Calculated properties

formula & symmetry & case & theory & calculated lowest direct band-gap energy E$_{dir}$ [eV] & lab value \\
\hline
m-ZrO$_2$ & - & - & HSE06@PBE & 5.678 & smallest direct gap 5.3 eV (monoclinic, electron energy loss spectroscopy) \\
ordered Cd$_{0.75}$Zn$_{0.25}$Se & P3m1 & +3% shear strain between [11-20] and [1-100] & GLLB-SC & 1.290 & - \\
wurtzite GaN & - & +3% shear strain between [1-100] and [0001] & GGA-PBEsol & 1.828 & unstrained GaN (2H, P63mc): band gap 3.44 eV (direct) \\
BaPbZr$_2$O$_6$ & Amm2 & +1.2% biaxial strain in the (001) plane & GGA-PBEsol & 3.232 & - \\
AlPSe$_4$ & I222 & - & HSE06@PBE & 2.216 & - \\
SnS2 & I-42d & +1.2% shear strain between [001] and [110] & PBE0@PBE & 3.249 & unstrained SnS2 (CdI2 type (C6), P-3m1): smallest direct gap 2.88 eV (direct transition, optical absorption) \\
ordered Ga$_{0.5}$Al$_{0.5}$As & P$\bar{4}$m2 & on the lattice of GaAlP2 & HSE06@PBE & 1.987 & - \\
Mg2CdZnO4 & Pm & - & r²SCAN & 1.628 & - \\
2H-SiC & P6$_3$mc & +1.2% biaxial strain in the (10-10) plane & PBE0@PBE & 5.679 & unstrained SiC (3C, F-43m): smallest direct gap 6.0 eV (298 K) \\
Cs$_2$TiCl$_3$Br$_3$ & R3m & at 4.5 GPa & GW (G₀W₀@PBE) & 3.534 & - \\
SrAl2ZrO6 & I-42m & - & AM05 & 2.808 & - \\
CuAsCl$_4$ & C2/m & - & GGA-PBE & 0.343 & - \\
ordered YSc$_{0.5}$In$_{0.5}$N$_2$ & Cm & - & PBE0+D3(BJ)-ATM & 3.026 & - \\
ordered AlSe$_{0.5}$S$_{0.5}$ & P$\bar{6}$m2 & +2.25% biaxial strain in the (0001) plane & HSE06@PBE & 2.718 & - \\
KBiTi2O6 & P4/mmm & - & r²SCAN & 2.668 & K0.5Bi0.5TiO3 (alloy, P4mm): optical gap 3.01 eV (ceramic, direct, (αhν)^2 plot, UV-visible Tauc plot) \\
tetragonal perovskite BaTiO$_3$ & - & - & HSE & 3.740 & smallest direct gap 3.05 eV (298 K, optical absorption) \\
GeSi$_2$N$_4$ & Cc & -1% biaxial strain in the (001) plane & HSE06@PBE & 4.977 & - \\
InGa2Sb2As & P3m1 & at 6 GPa & HSE06@PBE & 0.907 & - \\
Sr2SnS4 & Ama2 & +1% uniaxial strain along [100] & HSE06@PBE & 3.551 & - \\
ordered Ba$_{0.5}$Ca$_{0.5}$TiO$_3$ & P4mm & - & HSE03 & 3.336 & - \\
ordered In$_{0.5}$Al$_{0.5}$P & P$\bar{4}$m2 & -3% uniaxial strain along [001] & GW (G₀W₀@PBE) & 2.303 & In0.5Al0.5P (zincblende random alloy, F-43m): smallest direct gap 2.6 eV (film, low-temperature optical absorption) \\
Si3N4 & Fd-3m & on the lattice of Ge3N4 & PBE0@PBE & 4.715 & unstrained Si3N4 (γ, spinel, Fd-3m): band gap 5.05 eV (direct) \\
ordered Ga$_{0.5}$Al$_{1.5}$O$_3$ & R3 & +2.4% biaxial strain in the (0001) plane & GW (G₀W₀@PBE) & 6.243 & Ga0.5Al1.5O3 (alloy, R-3c): band gap 7.88 eV (film, XPS energy-loss onset) \\
Al2NP & Amm2 & - & HSEsol & 0.475 & - \\
2H-WTe$_2$ & - & - & MS2 & 1.018 & - \\
NaNO$_3$ & R32 & +2.25% shear strain between [1-100] and [0001] & GW (G₀W₀@PBE) & 7.827 & - \\
B$_4$N$_3$P & P$\bar{6}$m2 & - & GGA-PBEsol & 0.316 & - \\
ordered Sc$_{0.5}$In$_{0.5}$N & P4/mmm & - & r²SCAN & 1.311 & - \\
MgZn3O4 & P3m1 & - & mBJ & 2.969 & MgZn3O4 (alloy, P63mc): band gap 3.83 eV (film, optical absorption) \\
LaGaO$_3$ & Pnma & on the lattice of LaInO3 & GGA-PBE & 2.316 & unstrained LaGaO3 (orthorhombic perovskite, Pnma): band gap 4.4 eV \\
cesium silver indium chloride double perovskite & No. 225 & at 1.5 GPa & PBE0@PBE & 3.076 & - \\
TiSiO$_4$ & Cc & on the lattice of GeSiO4 & RPBE & 4.038 & - \\